Task: estimate the DFT (PBEsol) result for GaInNAs (Pmn21, #31) (-3% biaxial strain in (001), no Poisson relaxation) (remark: without LO-TO splitting).
Answer: top optical phonon 600 cm⁻¹

Task: estimate the rev-vdW-DF2 result for NiBi2 (C2/m) (remark: without LO-TO splitting).
Answer: top optical phonon 201 cm⁻¹

Task: estimate the DFT (r2SCAN) result for NaAg3ZrSe4 (P-43m, #215) (remark: without LO-TO splitting).
Answer: top optical phonon 269 cm⁻¹

As measured, Cl (Cmce) at ambient pressure has a highest zone-centre phonon of 540 cm⁻¹ (15 K, Raman spectroscopy).
Task: estimate the optB86b-vdW result for Cl (chlorine) (Cmce, #64) (at 4 gigapascals) (remark: without LO-TO splitting).
Answer: top optical phonon 448 cm⁻¹

Q: What does DFT (r2SCAN) give for Ga2AlP2As (I-4m2, #119) (at 3 gigapascals) (remark: without LO-TO splitting)?
A: The top optical phonon is 454 cm⁻¹.

Task: estimate the DFT (PBEsol) result for BeMg3Te3S (Cm, #8) (remark: without LO-TO splitting).
Answer: top optical phonon 493 cm⁻¹

Task: estimate the DFT (PBEsol) result for WRuCoNi (Pmmm, #47) (remark: without LO-TO splitting).
Answer: top optical phonon 267 cm⁻¹

Q: What does DFT (r2SCAN) give for Cs2AgAs (Cmcm, #63) (remark: without LO-TO splitting)?
A: The top optical phonon is 213 cm⁻¹.